Calculated properties

A neutral H interstitial in MgGa3 (P63/mmc) (24-atom cell) was studied in SCAN (remark: doubtful), where its density of states within about 0.4 eV of the Fermi level equals 0.382 states/eV per atom.

Within SevenNet-l3i5 (machine-learned potential), TlBiSSe (#12) (remark: without LO-TO splitting) is found to have a highest zone-center phonon of 203 cm-1.

The point defect In_Ge in Cr3Si-type V3Ge (substituted fraction x = 1/8) was studied in PBEsol, where its lattice constant a equals 4.732 Å, its mean distance from the doped site to its 12 nearest neighbours equals 2.733 Å and its change in volume per atom equals 1.679 %.

The point defect Ti_i^{0} in TiMoC (#156) (periodic cell with 27 atoms) was studied in PBE, where its density of states within about 0.4 eV of the Fermi level equals 0.513 states/eV per atom.

Within LDA, Mg4AsBr5 (P-62m) is found to have a volume of 27.5 Å³/atom.

a (001)-oriented ZrTiO4 surface (#4) (film thickness 15.4 Å) was studied in PET-OMat-S (machine-learned potential), where its surface energy equals 2.13 J/m2.

a (110)-oriented CuIn4 surface (#68) (film thickness 10.9 Å) was studied in PBEsol, where its calculated band gap equals 0.00 eV.

Al5AsSbP3 (Pm) was studied in PBEsol, where its volume equals 22.5 Å³/atom.

Within PBE, MoFeAl (I4mm) (remark: doubtful: it includes the strain energy of another functional's geometry) is found to have a formation energy of -0.15 eV/atom.

Within B3LYP+D3(BJ)-ATM, V substituting for Ti (site 1 of 2) in HfZrTi2O8 (Cmm2) (12.5% V) is found to have a calculated gap between filled and empty levels of 3.190 eV, a net spin moment of the cell of 1 μB and a largest spin moment on one atom of 0.805 μB.

The point defect Zn_Ga in CdGa2 (#164) (substituted fraction x = 1/18) was studied in vdW-DF (remark: doubtful: it includes the strain energy of another functional's geometry), where its substitution energy equals 0.19 eV.

a (001)-oriented B20 RuGe surface (#198) (film thickness 9.7 Å) was studied in LAK (remark: doubtful: it includes the strain energy of another functional's geometry), where its surface energy equals 1.48 J/m2.

Within revPBE, a (11-20)-oriented B2NP surface (#160) (film thickness 7.3 Å) is found to have an ionization potential of 4.95 eV.

The point defect Si_Ge^{0} (next to 3 Ge and 1 Si) in Ge3Si (#156) (periodic cell with 36 atoms) was studied in PBE, where its calculated gap between filled and empty levels equals 0.000 eV.

HfZrN2 (#123) was studied in PBE, where its density of states within about 0.4 eV of the Fermi level equals 0.312 states/eV per atom.

An ultrathin sheet of Ge2Sb2S5 (#164) (1L) was studied in rev-vdW-DF2, where its calculated smallest direct gap equals 0.776 eV.

Within LDA, WCrSi4 (#12) is found to have a density of states within about 0.2 eV of the Fermi level of 0.131 states/eV per atom.

Within LDA, ZrPtS2Se2 (Pm) is found to have a calculated smallest direct gap of 0.539 eV.

Al4AsP3 (#215) was studied in LDA, where its volume equals 20.6 Å³/atom.

In experiments on Sr (Fm-3m), the work function is 2.59 eV (experimental value quoted from Michaelson's 1977 compilation). The (10-10) surface of hcp Sr (P63/mmc) (14.5 Å film) was studied in r2SCAN+D4, where its work function equals 2.54 eV.

a (11-20)-oriented In3PSb2 surface (#156) (film thickness 4.5 Å) was studied in PBE, where its mean distance to the nearest neighbour equals 2.678 Å, its distance between the film's outermost nuclei equals 3.173 Å and its shortest distance between two atoms equals 2.525 Å.

Within LDA, a (010)-oriented InAl5 surface (#12) (film thickness 13.6 Å) (remark: doubtful: it includes the strain energy of another functional's geometry) is found to have a surface energy of 1.03 J/m2.

Cd2SeS (#115) was studied in PBE0 (remark: doubtful: it includes the strain energy of another functional's geometry), where its energy of mixing from CdSe and CdS in the F-43m structure equals 6.006 meV/atom.

The (100) surface of Ni3Pd (Pmmn) (4.2 Å film) was studied in PBE, where its work function equals 5.02 eV.

a (110)-oriented HfFeSe surface (#216) (film thickness 4.1 Å) was studied in PBEsol (remark: doubtful), where its ionization potential equals 3.69 eV.

The (010) surface of CsRbSiBrI5 (Imm2) (15.9 Å film) was studied in LDA (remark: doubtful: it includes the strain energy of another functional's geometry), where its surface energy equals 0.14 J/m2.

Within LDA, the point defect V_Ti^{0} in TiSi (#65) (supercell of 32 atoms, under silicon-rich conditions) (remark: doubtful: it includes the strain energy of another functional's geometry) is found to have a formation energy of 0.95 eV.

A neutral O vacancy (site 1 of 3) in Ta2O5 (Cmmm) (28-atom cell) was studied in PBEsol (remark: doubtful: the moment doesn't fit the electron count, so bands are partly filled on this k-mesh), where its net spin moment of the cell equals 1.189 μB and its largest spin moment on one atom equals 0.257 μB.

Within PW91, Li2FeNiO4 (#119) is found to have a density of states within about 0.2 eV of the Fermi level of 0.561 states/eV per atom, a spin polarisation near the Fermi level of -45.47 % and a largest spin moment on one atom of 2.886 μB.

AlIn2GaN4 (#111) was studied in HSE06@PBE, where its calculated band gap equals 1.85 eV.

A sheet of Sb4SeS5 (Cm) (1 layer) was studied in PBE0@PBE (remark: doubtful), where its ionization potential equals 6.12 eV.

a (010)-oriented Zr3WRu2Si3 surface (#38) (film thickness 5.9 Å) was studied in PET-MAD-S 1.6 (machine-learned potential), where its surface energy equals 2.57 J/m2.